Cu3Pt (Pm-3m), iron incorporated on the copper sublattice, substituted fraction x = 1/24 / r2SCAN meta-GGA / mean density of states in a window of roughly ±0.4 eV centred on E_F: 0.400 states/eV per atom / spin polarization P close to the Fermi level: -13.55 % / M_tot per cell: 4.292 Bohr magnetons / maximum site-projected spin moment: 3.473 Bohr magnetons
OZr3 (P6_322) / r2SCAN+rVV10 / mean density of states in a window of roughly ±0.4 eV centred on E_F: 0.625 states/eV per atom
HfN4Y2Zr (P2/m) / HSE06 hybrid DFT / mean density of states in a window of roughly ±0.4 eV centred on E_F: 0.195 states/eV per atom
Al3CoRhRu (P4mm) / HSE06 hybrid DFT / mean density of states in a window of roughly ±0.4 eV centred on E_F: 0.207 states/eV per atom
dicobalt boride (I4/mcm) / r2SCAN meta-GGA / mean density of states in a window of roughly ±0.4 eV centred on E_F: 0.646 states/eV per atom / spin polarization P close to the Fermi level: -60.12 % / maximum site-projected spin moment: 1.451 Bohr magnetons [observed: ordered moment 0.764 μB (for Co, saturation magnetization)]
MnSi2Y2 (C2/m), neutral vacant silicon site (next to 3 Mn, 1 Si and 5 Y), cell size N_atoms = 30 / DFT (PBEsol) / mean density of states in a window of roughly ±0.4 eV centred on E_F: 0.761 states/eV per atom / M_tot per cell: 0.009 Bohr magnetons / maximum site-projected spin moment: 2.929 Bohr magnetons
Ti3VC2N2 (P4/mmm), Sn substituting for V, 1 in 4 / HSE06 hybrid DFT / mean density of states in a window of roughly ±0.4 eV centred on E_F: 0.306 states/eV per atom
α-Ti (P63/mmc), Pt substituting for Ti, 1 in 36 / DFT (PBEsol) / mean density of states in a window of roughly ±0.4 eV centred on E_F: 1.312 states/eV per atom
TiCo4Cu (F-43m) / r2SCAN meta-GGA (remark: doubtful) / mean density of states in a window of roughly ±0.4 eV centred on E_F: 0.904 states/eV per atom / spin polarization P close to the Fermi level: -52.66 % / maximum site-projected spin moment: 1.758 Bohr magnetons
Al2PdPtZr2 (P-6m2) / r2SCAN meta-GGA / mean density of states in a window of roughly ±0.4 eV centred on E_F: 0.590 states/eV per atom
BiSb4Sc5 (Immm), neutral interstitial scandium, cell size N_atoms = 30 / DFT (PBEsol) / mean density of states in a window of roughly ±0.4 eV centred on E_F: 0.387 states/eV per atom
Ge3La2Rh4Sc (C222), gallium incorporated on the germanium sublattice (8-fold site), substituted fraction x = 1/9 / r2SCAN meta-GGA / mean density of states in a window of roughly ±0.4 eV centred on E_F: 0.578 states/eV per atom
ZrMo2N3 (P63/mcm) / HSE06 hybrid DFT / mean density of states in a window of roughly ±0.4 eV centred on E_F: 0.388 states/eV per atom
Li2MnSe4Zr (P2/m) / DFT (PBEsol) (remark: not the ground state) / mean density of states in a window of roughly ±0.4 eV centred on E_F: 0.257 states/eV per atom / spin polarization P close to the Fermi level: 29.98 % / maximum site-projected spin moment: 4.189 Bohr magnetons
Sc2S (P4/nmm) / HISS / mean density of states in a window of roughly ±0.4 eV centred on E_F: 0.485 states/eV per atom
CFe3Ti (Pm-3m) / r2SCAN+rVV10 / mean density of states in a window of roughly ±0.4 eV centred on E_F: 0.530 states/eV per atom
InLa7 (Fm-3m), neutral vacant indium site, cell size N_atoms = 32 / r2SCAN meta-GGA / mean density of states in a window of roughly ±0.4 eV centred on E_F: 1.318 states/eV per atom
La8Sb5Te (I-4) / r2SCAN+SOC / mean density of states in a window of roughly ±0.4 eV centred on E_F: 0.917 states/eV per atom
Cs2NaErCl6 (Fm-3m) / DFT (PBEsol) (remark: doubtful: the cells may be in different spin or electronic states, so their differences needn't come from the stated change) / mean density of states in a window of roughly ±0.4 eV centred on E_F: 0.568 states/eV per atom
L12 Fe3Ga (Pm-3m) / HSE06 hybrid DFT / mean density of states in a window of roughly ±0.4 eV centred on E_F: 0.410 states/eV per atom / spin polarization P close to the Fermi level: -37.58 % / maximum site-projected spin moment: 2.825 Bohr magnetons [observed: Fe3Ga (Fm-3m): ordered moment 2.18 μB (for Fe, 298 K, site D)]
FeCo9 (P-6m2) / revTPSS / mean density of states in a window of roughly ±0.4 eV centred on E_F: 0.943 states/eV per atom / spin polarization P close to the Fermi level: -62.68 % / maximum site-projected spin moment: 2.456 Bohr magnetons
Co3TaTi2 (P4/mmm), niobium incorporated on the titanium sublattice, substituted fraction x = 1/8 / r2SCAN meta-GGA / mean density of states in a window of roughly ±0.4 eV centred on E_F: 1.028 states/eV per atom
Mn6CN2 (P-31m) / DFT (PBEsol) / mean density of states in a window of roughly ±0.4 eV centred on E_F: 0.900 states/eV per atom / spin polarization P close to the Fermi level: 15.46 % / maximum site-projected spin moment: 1.689 Bohr magnetons
Ag7Au2Sn3 (Amm2) / TM (remark: doubtful) / mean density of states in a window of roughly ±0.4 eV centred on E_F: 0.320 states/eV per atom